Computed values

G₀W₀@r2SCAN (with r2SCAN's spin-orbit coupling added) run on GeIn₂Na₂Se₆ (Cc) finished: computed min. direct gap (G0W0, incl. SOC) = 2.91 eV, computed ΔEg (direct minus fundamental, SOC-corrected G0W0) = 0.00 eV
DFT (LDA) run on CoPt₃Si₈ (221) surface (Pm3̄m), spin-unpolarized finished: surface formation energy = 1.3 J/m^2
DFT (LDA) run on YMgGe (P-62m) finished: bulk modulus B = 75 GPa
DFT-PBEsol run on IrNTi₃ (Cmcm) finished: mean atomic volume = 13 Å3/atom
the study of a defect (r2SCAN, along one configuration coordinate) run on RbLaMo2O8 (P4/nnc), Nb on Mo's site finished: total Huang-Rhys (HR) factor of the defect centre = 21.0, room-temperature spectral width of the acceptor emission = 0.642 eV
HSE06+D3 run on InAsSe (Pnma) finished: net magnetization = 0.0 μB per atom
DD-RSH-CAM with spin-orbit coupling run on BiTa3O9 (Pnma) finished: computed difference between the lowest direct and fundamental band gaps (E_dir − Eg) in DD-RSH-CAM = 0.00 eV
DFT-r2SCAN run on Hf₂N₄Th (111) surface (Pnma) finished: surface formation energy = 1.7 J/m^2
DFT-r2SCAN run on L12 AuPd₃ (Pm3̄m) finished: E_f = -0.1 eV atom⁻¹
RPBE run on Pd₅TeY (001) surface (P4/mmm) (remark: on (001), next to Pd) finished: dissociative adsorption barrier of gas-phase H₂ (RPBE) = 0.67 eV, ETS for H₂ dissociation in RPBE = 0.67 eV, E_ads(dissociated H₂, adjacent fragments, RPBE) = 0.39 eV
DFT-r2SCAN run on AsHLaNi (100) surface (P4/nmm), spin-unpolarized finished: surface formation energy = 1.1 J/m^2
r2SCAN0 run on O₂₈Sc₈Si₇Tc (Cm) finished: mass density = 3.60 g/cm3, energy relative to competing phases = 57 meV per atom
DFT-r2SCAN run on Sc2Ti3Si4 (P21/c), (110) surface finished: surface formation energy = 2.0 J/m^2
r2SCAN+rVV10 run on TlGaTe₂ (thallium gallium telluride) (I4/mcm) finished: mean atomic volume = 31 Å3/atom; vs measured: volume 30.48 Å³/atom (diffraction)
DFT-r2SCAN run on Lu₂Se (101̄0) surface (P6₃/mmc) finished: surface formation energy = 0.9 J/m^2
r2SCAN+rVV10 run on AlBaGaTe₄ (P4/nbm) finished: E_f = -1.0 eV atom⁻¹
r2SCAN+rVV10 run on Ca₂OTe (P4/nmm) finished: bulk modulus B = 59 GPa
DFT-r2SCAN run on Co₂NZr₆ (P2₁/c) finished: mass density = 6.94 g/cm3, energy relative to competing phases = 39 meV per atom, cohesive energy Ec = 5.94 eV atom⁻¹, total DOS at the Fermi energy = 0.75 per eV per atom
DFT-r2SCAN run on Ni5Rh3 (Cmmm) finished: mean atomic volume = 12 Å3/atom
DFT-r2SCAN run on B20 manganese monosilicide (110) surface finished: work function φ = 4.9 eV
an optimally tuned hybrid (PBE-based) run on stannite Cu₂SiTe₄Zn (I4̄2m) finished: tuned fraction of short-range exact exchange = 30.6 %, spatial spread of the Wannier orbital on which the hybrid functional is tuned = 3.18 Å²
r2SCAN+rVV10 run on AgGe2Te3 (Immm), (010) surface finished: work function φ = 4.8 eV
DFT-r2SCAN run on Ga₃₁O₄₈Y (110) surface (P1) finished: surface formation energy = 1.4 J/m^2
HSE06, as a correction to r2SCAN+rVV10 run on CdHg₂O₆S (001) surface (P1̄) finished: ionization energy (HSE06) = 7.20 eV, EA (HSE06) = 4.12 eV